DFT results

## cubic ScNi intermetallic [#221]
PET-OMat-S (machine-learned potential) results
atomic volume: 15.8 Å³/atom
observed: volume 15.94 Å³/atom (diffraction)

## monoclinic magnesium mercury zinc sulfide MgHgZnS₃ [#8]
DFT (r2SCAN) results
atomic volume: 22.6 Å³/atom